| compound | symmetry | theory | remark | result | measured |
|---|---|---|---|---|---|
| NaGaTe₂ | I4/mcm, No. 140 | GGA-PBEsol | - | mean linear thermal expansion at 300 K in the full quasi-harmonic approximation by PBEsol 39.1 10⁻⁶/K; share of the positive part of the expansion at 300 K that modes with a negative Grüneisen parameter cancel, by PBEsol 0.00 % | - |
| Y₄BTe₃ | Cmmm, No. 65 | r²SCAN | - | net moment 0.00 μB/atom | - |
| AgAsO3 | R-3 | r²SCAN | - | density 6.43 g/cm³; energy above competing phases -19 meV/atom; cohesive energy 3.84 eV/atom | - |
| D019 MgCd3 | P63/mmc | r²SCAN | - | volume 21.0 Å³/atom | volume 21.22 Å³/atom (diffraction) |
| BI₃ | P6₃/m, No. 176 | rev-vdW-DF2 | - | volume 37.7 Å³/atom | volume 38.48 Å³/atom (diffraction) |
| ZnAlPS | R3m, No. 160 | HSEsol | without LO-TO splitting | top optical phonon 467 cm-1 | - |
| chalcopyrite CdSiAs2 | I-42d | r²SCAN+rVV10 | - | lattice thermal conductivity along a at 300 K by the Boltzmann equation in r2SCAN 7.70 W/(m K); lattice thermal conductivity along b at 300 K by the Boltzmann equation in r2SCAN 7.70 W/(m K); lattice thermal conductivity along c at 300 K by the Boltzmann equation in r2SCAN 6.88 W/(m K); free path beyond which half of the heat is carried at 300 K by the Boltzmann equation in r2SCAN 198.7 nm; mean lattice thermal conductivity with one isotope of each element at 300 K by the Boltzmann equation in r2SCAN 7.53 W/(m K); share of the heat-carrying phonons' scattering that is by four-phonon collisions at 300 K by the Boltzmann equation in r2SCAN 15.4 % | - |
| RuC₄O₄(100) surface | Ibam, No. 72 | r²SCAN+rVV10 | - | surface energy 0.10 J/m2 | - |
| Cu₂MgSiSe₃S | Cm, No. 8 | r²SCAN | - | shear modulus 28 GPa; Young's modulus 73 GPa | - |
| zinc blende AlAs | F-43m, No. 216 | PBEsol, with HSE06's band energies | - | acoustic phonons' share of the electrons' resistance, to the nearest 5% 15 %; momentum relaxation time of electrons 93 fs; electron mobility from full matrix elements, along the best axis 500 cm²/(V s); size of the Seebeck coefficient with 10¹⁸ electrons per cm³, by that model 390 μV/K; electrons' density-of-states mass on HSE06's bands 0.74 mₑ; weighted electron mobility, the mobility times the density-of-states mass to the power 3/2 320 cm²/(V s) | - |
| HfSiO4 | I41/amd | GGA-PBEsol | - | root-mean-square radius of the self-trapped hole 1.78 Å; hole self-trapping energy by the polaron equations 0.35 eV | - |
| beta-Ba₂TiO₄ | - | HSE | without LO-TO splitting | top optical phonon 788 cm-1 | - |